DFT results

* orthorhombic Ba₃O₁₃Rb₂RhTa₃ (Cmcm, #63): r2SCAN+rVV10 net moment 0.0 μB/atom
* monoclinic IrPb₄Pt₃ (P2₁/m, #11): r2SCAN meta-GGA density 15.20 g/cm³, energy above competing phases 55 meV/atom, cohesive energy 4.62 eV/atom, states at Fermi level 0.42 per eV per atom
* tetragonal Ru₂Si₂Th (I4/mmm, #139): r2SCAN+rVV10 density 9.51 g/cm³, energy above competing phases -160 meV/atom, cohesive energy 6.86 eV/atom, states at Fermi level 0.44 per eV per atom
* orthorhombic SrMnO₃ (strontium manganese trioxide) (Pnma, #62): r2SCAN+rVV10 bulk modulus 91 GPa; vs lab value: SrMnO3 (4-layer polytype, P63/mmc): bulk modulus = 136 GPa (powder, compression in nitrogen medium to 40 GPa)
* orthorhombic AgKLi₂O₇P₂ (C222₁, #20): r2SCAN meta-GGA electronic permittivity by r2SCAN 2.64
* tetragonal BiSn₂Sr (P4/mmm, #123), point defect V(Bi)⁰: r2SCAN+rVV10 change of the net moment by a vacancy 0.00 μB
* tetragonal Cs₂I₄Mg (I4/mmm, #139): r2SCAN+rVV10 energy of formation -1.5 eV/atom
* triclinic Ba₁₈Bi₁₁O₄₈P (P1, #1): r2SCAN meta-GGA net moment 0.0 μB/atom
* tetragonal Al₃CoTi₂ (P4/mmm, #123), (103)-oriented surface: r2SCAN meta-GGA work function 4.5 eV
* triclinic C₄Ca₂FeMgO₁₂ (P1̄, #2): r2SCAN+U (remark: the magnetic order is undecided) largest atomic moment 3.50 μB, magnetisation 0.22 T, lead of parallel spins over the best other order 0.0 meV per magnetic atom
* AgCuZnGeSe4 (I-4), (123) surface: r2SCAN meta-GGA (remark: may be polar) surface energy 0.5 J/m2
* KCu3Ni3Sc(P2O7)4 (P2): r2SCAN+U volume 11 Å³/atom